Calculated properties

crystal & symmetry & functional & V/N [A^3/atom] & measured \\
\hline
Mg2FeO3 & Cm & r²SCAN+U & 9.6 & - \\
CsLiZrSe3 & P21/m & r²SCAN+rVV10 & 28.4 & - \\
TlGdSeS & R3m & r²SCAN+rVV10 & 27.7 & - \\
Y2AuIn & Amm2 & DFT (r2SCAN) & 25.8 & - \\
Pt2SeS & P-4m2 & DFT (r2SCAN) & 20.1 & - \\
ScHf3Fe4 & R-3m & DFT (r2SCAN) & 15.1 & - \\
C36H30N4 & P-1 & r²SCAN+rVV10 & 9.5 & volume 10.29 Å³/atom (296 K, diffraction) \\
Zr4Fe5Al & P4/mmm & DFT (r2SCAN) & 15.7 & - \\
Eu4Os6O19 & I23 & DFT (r2SCAN) & 12.8 & - \\
SrCo2(AsO4)2 & R-3 & r²SCAN+U & 12.2 & SrCo2(AsO4)2 (P-1): volume 12.70 Å³/atom (diffraction) \\
Na3Y2ScS6 & C2/m & DFT (r2SCAN) & 21.8 & - \\
NiRh4Zn5 & P4/mmm & DFT (r2SCAN) & 13.0 & - \\